Formula, Symmetry, Case, Method, Remark, Result, lab value
Cu2Sb-type MnAlGe, -, "Co_Mn, with 25% cobalt", DFT (LDA), -, density of states within about 0.4 eV of the Fermi level 0.581 states/eV per atom; spin polarisation near the Fermi level -30.86 %; net spin moment of the cell 4.031 μB; largest spin moment on one atom 1.440 μB, -
rhombohedral NbSSe, "R3m, no. 160", "nanosheet, 1-layer slab", LDA (VWN), -, density of states within about 0.2 eV of the Fermi level 0.909 states/eV per atom, -
lonsdaleite (C), P63/mmc, -, DFT (PBE), -, calculated smallest direct gap 4.958 eV, "C (diamond, Fd-3m): smallest direct gap 7.12 eV (onset of direct absorption, natural diamond, optical absorption)"
trigonal ZnHg₃S₂Te₂, "P3m1, no. 156", -, DFT (PBEsol), -, calculated band gap 0.0 eV, -
NiAs-type MoN, -, "(101̄0)-oriented surface, slab thickness = 7.5 Å", DFT (PBEsol), -, work function 4.2 eV, MoN (phase not stated): work function 5.33 eV (capacitor top electrode material)
trigonal indium gallium aluminum arsenide InGaAlAs₃, "P3m1, no. 156", -, PBE+D3(BJ), doubtful: it includes the strain energy of another functional's geometry, formation energy -0.3 eV/atom, -
orthorhombic ordered Hf₀.₇₅Zr₀.₂₅O₂, "Pmm2, no. 25", "V_Hf⁰ (site 1 of 2), supercell of 24 atoms", DFT (PBE), -, calculated widest gap near the Fermi level 3.483 eV; calculated gap between filled and empty levels 0.000 eV, -
orthorhombic ZrGeHf₄O₁₂, "I222, no. 23", -, DFT (r2SCAN), -, mean electron effective mass 0.61 m_e, -
Ir3Rh, I4/mmm, "neutral Rh vacancy, 32-atom cell, Rh-rich", DFT (PBEsol), -, formation energy 1.9 eV, -
AlGaF6, R-3, "neutral Ga interstitial, 32-atom cell, from the pure elements", DFT (r2SCAN), doubtful: it includes the strain energy of another functional's geometry, formation energy 4.5 eV, -
rhombohedral ordered Sn₀.₄Si₀.₆, "R3m, no. 160", -, DFT (PBEsol), -, density of states within about 0.4 eV of the Fermi level 0.061 states/eV per atom, -
cubic VFeSb, -, -, DFT (PBE), -, volume 16 Å³/atom, -
monoclinic ordered Hf₀.₅Ti₀.₅O₂, "C2/m, no. 12", -, MACE-MPA-0+D3(BJ) (machine-learned potential), -, formation energy -3.5 eV/atom, "HfTiO4 (orthorhombic alpha-PbO2 type, disordered, Pbcn): formation enthalpy -2034 kJ/mol (powder, 298 K, oxide-melt solution calorimetry with tabulated oxide enthalpies)"
B2 NiAl, Pm-3m, -, DFT (PBEsol), -, volume 12 Å³/atom, volume 11.96 Å³/atom (diffraction)
monoclinic ordered WS₁.₅Se₀.₅, "Cm, no. 8", "nanosheet, 2 layers thick", DFT (PBEsol), doubtful, mean electron effective mass 0.50 m_e, -
monoclinic scandium aluminum nitride Sc₅AlN₆, "C2/m, no. 12", -, PW91, -, calculated smallest direct gap 0.430 eV, -
monoclinic niobium tungsten titanium oxide NbWTi₂O₈, "Cm, no. 8", "Fᵢ⁰, supercell of 36 atoms", DFT (r2SCAN), -, largest shift of a host atom 0.480 Å, -
hcp Ni, P63/mmc, "(0001) surface, 6.1 Å film", DFT (PBE), -, net magnetic moment 0.7 μB/atom, -
monoclinic Ge₄S₂SeTe, "Pm, no. 6", "Ga_Ge (next to 2 S and 1 Se), with 12.5% gallium", r2SCAN+rVV10, -, calculated widest gap near the Fermi level 0.214 eV; calculated gap between filled and empty levels 0.000 eV, -
triclinic SiGe₃N₄O₂, "P1, no. 1", -, PBE0@PBE, -, calculated band gap 5.3 eV, -
beta-tin Si, -, "Sb_Si, 1 out of 48", SCAN, -, density of states within about 0.4 eV of the Fermi level 0.359 states/eV per atom, -
orthorhombic HfZrSiGe, "Pmn2₁, no. 31", "(100)-oriented surface, slab thickness = 3.8 Å", DFT (PBEsol), -, mean distance to the nearest neighbour 2.606 Å; distance between the film's outermost nuclei 2.357 Å; shortest distance between two atoms 2.507 Å, -
orthorhombic TiTaAl₂ intermetallic, "Amm2, no. 38", -, DFT (LDA), -, density of states within about 0.4 eV of the Fermi level 0.669 states/eV per atom, -
orthorhombic LiCa₂Mg₂B₃N₆, "Fmmm, no. 69", -, DFT (r2SCAN), -, mean electron effective mass 0.40 m_e, -
smithsonite (ZnCO₃), "R3̄c, no. 167", "Cᵢ⁰, 40-atom host supercell, chemical potentials taken from the elemental phases", PET-OMat-S+D3(BJ) (machine-learned potential), -, formation energy 4.7 eV, -
tetragonal BaCdPF, "P4/nmm, no. 129", -, DFT (r2SCAN), -, volume 23 Å³/atom, -
orthorhombic Sb₂Se₃, "Pnma, no. 62", "nanosheet, 2 layers thick", DFT (LDA), -, electron affinity 4.5 eV, Sb2Se3 (Pnma): electron affinity 4.15 eV
cubic spinel Ge₃N₄, -, -, HSE06@PBE, -, calculated band gap 3.3 eV, -
monoclinic Ru₂Rh intermetallic, "C2/c, no. 15", "(001)-oriented surface, slab thickness = 8.5 Å", DFT (PBEsol), -, work function 5.2 eV, -
O'3-NaNiO₂, "C2/m, no. 12", "(100)-oriented surface, slab thickness = 5.0 Å", DFT (LDA), -, largest spin moment on one atom 0.607 μB, -
InGaSSe, P-3m1, "neutral Ga vacancy, 32-atom cell", PBE+D3(BJ), -, calculated widest gap near the Fermi level 0.331 eV; calculated gap between filled and empty levels 0.000 eV, -
orthorhombic yttrium tantalum oxide YTaO₄, "F222, no. 22", -, HSE06@PBE, -, calculated band gap 4.3 eV, YTaO4 (phase not stated): optical gap 5.1 eV (absorbance spectrum)